First-principles data

Cs₂AuF in Pmmm, no. 47 / r2SCAN meta-GGA / magnetization M: 0.00 μB/atom
AlPS4 in P-42c / r2SCAN+rVV10 / atomic volume: 24.1 Å³/atom; vs expt.: AlPS4 (P222): volume = 23.99 Å³/atom (diffraction)
palladium trichloride in Immm, no. 71 / r2SCAN+rVV10 / largest site-resolved magnetic moment: 0.07 Bohr magnetons / spontaneous magnetization: 0.02 T / modulus of the electron spin polarization P(EF): 57 % / min(E_non-FM) − EFM: -5 meV per magnetic atom
CuNi3O4 in Cmmm / PET-OMat, Reuss's bound at 300 K (on a structure that the potential relaxed and DFT didn't) / KR (300 K, MLIP): 165 GPa
Th₃Ru in Cmcm, no. 63, wavelength: 633, thickness: 10 / DFT (PBEsol) / lowest of the three principal plasma energies: 3.29 eV / second-highest principal plasma energy divided by the highest: 0.64 / optical reflectivity at a wavelength of 633 nm: 70 % / localized surface plasmon resonance quality factor −ε1/ε2 at 633 nm: 0.59 / CIE L*: 86 / CIE a*: 1
LiCu4As in Cmcm / r2SCAN+rVV10 / atomic volume: 13.1 Å³/atom
LiBe₄ in P-3m1, no. 164 / DFT (PBEsol) / atomic volume: 8.8 Å³/atom
CsCuMgS₂ in I-4m2, no. 119 / r2SCAN+rVV10 / atomic volume: 23.1 Å³/atom
dicalcium silicate in P2₁2₁2₁, no. 19, spin-unpolarized / r2SCAN meta-GGA / atomic volume: 12.5 Å³/atom; vs expt.: Ca2SiO4 (P21/c): volume = 12.32 Å³/atom (diffraction)
Bi4Re2O13 in P-1 / r2SCAN+rVV10 / frequency of the lowest-lying optic mode at the zone centre: 28 cm-1 / highest Γ-point phonon frequency including LO–TO splitting: 1010 cm-1 / lowest principal value of static εr: 11.87
Nb₂Pd₃Se₈ in Pbam, no. 55 / r2SCAN meta-GGA / Eg^dir (r2SCAN starting bands): 0.83 eV
NaAlF4 in Cmcm / r2SCAN+rVV10 / frequency of the lowest-lying optic mode at the zone centre: -21 cm-1 / highest Γ-point phonon frequency including LO–TO splitting: 760 cm-1
ZrTi₂Ga₄ in I4/mmm, no. 139 / r2SCAN meta-GGA / ΔHf: -0.58 eV per atom
lead iodide in P2₁/c, no. 14 / r2SCAN, of the electrons alone / refractive index: 2.587 / birefringence: 0.146; vs expt.: PbI2 (P-3m1): refractive index = 2.7
RhAsSe in P2₁3, no. 198 / r2SCAN meta-GGA / atomic volume: 17.7 Å³/atom
ordered Hf₁.₅Zr₀.₅SnC in P3m1, no. 156 / r2SCAN meta-GGA / atomic volume: 17.5 Å³/atom
FLiBe in Fddd, no. 70 / r2SCAN, of the electrons alone, at long wavelengths / birefringence: 0.005 / refractive index: 1.380; vs expt.: Li2BeF4 (rhombohedral, R-3): size of the birefringence = 0.006, refractive index = 1.3
tantalum oxide dichloride in C2/m, no. 12 / r2SCAN+D4 (remark: without LO-TO splitting) / highest phonon wavenumber at q = 0 (without LO–TO splitting): 451 cm-1
PdTl₂ in I4/mcm, no. 140 / anisotropic Eliashberg theory in PBEsol / anisotropic Eliashberg Tc: 0.9 K; vs expt.: superconducting temperature = 1.32 K (C16)
Ca₃Be₄Si₄ in I4/mmm, no. 139 / r2SCAN meta-GGA / ρ_calc: 2.42 g/cc / formation energy with respect to competing phases: 85 meV/atom / cohesive energy per atom: 3.95 eV per atom / density of states at the Fermi level: 0.08 per eV per atom
KZn₂Sb₂ in I4/mmm, no. 139 / r2SCAN+rVV10 / formation energy with respect to competing phases: 7 meV/atom
Lu₂RuCF₂ in Immm, no. 71 / r2SCAN+rVV10 / ρ_calc: 9.94 g/cc / formation energy with respect to competing phases: 50 meV/atom / cohesive energy per atom: 6.45 eV per atom / density of states at the Fermi level: 0.21 per eV per atom
columbite titanium dioxide, temperature: 300 / Boltzmann equation in r2SCAN / lattice thermal conductivity (κxx + κyy + κzz)/3 at 300 K in r2SCAN: 7.6 W/mK / smallest principal value of the lattice thermal conductivity tensor at 300 K from the Boltzmann transport equation with r²SCAN: 5.42 W/mK / max/min LTC anisotropy at 300 K (DFT-r2SCAN + BTE): 1.68 / average frequency-normalised phonon linewidth at 300 K (Boltzmann transport, r2SCAN): 2.7 % / r2SCAN BTE coherent share of κ_lat at 300 K: 10 %; vs expt.: TiO2 (phase not stated): thermal conductivity = 0.09 W/(cm K) (273 K)
Ti₂WAl in Fm-3m, no. 225 / PBEsol, fully quasi-harmonic / PBEsol orientation-averaged coefficient of linear thermal expansion α at 300 K in the full quasiharmonic approximation: 7.2 ppm/K
Tl₄BaV₂O₈ in I4₁/a, no. 88 / an optimally tuned hybrid (PBE-based) / tuned short-range exact-exchange mixing parameter: 17.8 % / spread Ω of the Wannier function used in the optimal tuning: 3.62 Å²
CsPbF3 in Pnma / r2SCAN meta-GGA / magnetization M: 0.00 μB/atom
Na5HfNb3O12 in P3 / r2SCAN meta-GGA / ΔHf: -2.72 eV per atom
K₄HfTe₃Cl₂ in C2/m, no. 12 / r2SCAN meta-GGA / ε_inf: 4.85
LaOs₃Al₂ in P6/mmm, no. 191 / DFT (PBE) / magnetization M: 0.00 μB/atom
cubic perovskite lead metagermanate / r2SCAN meta-GGA / computed minimum direct band gap: 1.78 eV
LaFeO₄ in I4₁/amd, no. 141 / r2SCAN+U (remark: the magnetic order is undecided) / magnetization M: 0.50 μB/atom
Ca₃SnO in P6₃/mmc, no. 194 / HSE06 hybrid DFT / ΔHf: -1.66 eV per atom